## Sc2CdGeO5 (P3m1)
r2SCAN+rVV10 results
remark: doubtful
hole conductivity effective mass (directional harmonic mean): 2.154 m0

## TiS3 (titanium trisulfide) (P21/m), shear strain of +3% between the [010] and [001] directions
r2SCAN+D3(BJ) results
electron band mass: 0.86 m0

## Sr4In4AsP3 (Pm)
r²SCAN results
Sr-site bond distance averaged over the first neighbor shell: 3.363 Å

## C7H9N (Fdd2), at 1 GPa
DD-r2SCANH results
computed min. direct gap: 6.990 eV

## SrIr2In9 (P6/mmm), +2.4% biaxial strain in the (11-20) plane, other dimensions held
DFT-LDA results
density of states within about 0.4 eV of the Fermi energy: 0.358 states/eV per atom

## LaTiNi (Pnma)
optB88-vdW results
remark: doubtful: it includes the strain energy of another functional's geometry
formation energy from the elements: -0.19 eV/atom

## Pd5SnAs2 (Immm)
MACE-MPA-0 (machine-learned potential) results
formation energy from the elements: -0.38 eV/atom

## Ca2CoTeO6 (P21/c), opposite spins on successive (001) layers
HSE results
magnetic moment: 0.00 μB per atom

## AgSbF4 (P4/mmm)
DFT-LDA results
electron band mass: 0.47 m0

## YIn3C3 (P63/mmc)
PET-OMat-S (machine-learned potential) results
isotropic shear modulus μ (Hill approximation): 68.48 GPa
Young's modulus (Voigt–Reuss–Hill average): 168.9 GPa
C11: 227.4 GPa
C12: 78.00 GPa
C13: 50.62 GPa
C33: 159.3 GPa

## Sn2SiGe5C2 (Cm), ε_biax = +2% in the (001) plane, all other strains zero
r²SCAN results
nearest-neighbor distance averaged over all atoms: 2.236 Å
shortest Sn–X distance (X in the first shell): 2.275 Å
longest center-to-vertex distance in the Sn coordination polyhedron: 2.689 Å

## Ga5Al3TeSe7 (P3m1)
r2SCAN+D3(BJ) results
cell volume per atom: 25.3 Å3/atom

## Magnéli phase Ti9O17, ε_biax = +2% in the (010) plane, all other strains zero
HSE results
density of states within about 0.4 eV of the Fermi energy: 0.268 states/eV per atom
elastic strain energy: 12.27 meV/atom
mean in-plane stress σ∥ (positive = tensile): 8.704 GPa

## In2GaAlP4 (R3m), +1.6% (0001) biaxial strain
LAK results
computed min. direct gap: 1.544 eV

## orthorhombic cadmium titanate (Pnma), -1.6% [001] uniaxial strain
GW (G₀W₀@PBE) results
computed electronic band gap: 3.66 eV
experiment: unstrained CdTiO3 (Pnma): band gap 2.8 eV (powder, diffuse reflectance)

## La6AgAuO12 (C2/m), -1.5% biaxial strain in the (001) plane
MACE-MPA-0 (machine-learned potential) results
cell volume per atom: 15.7 Å3/atom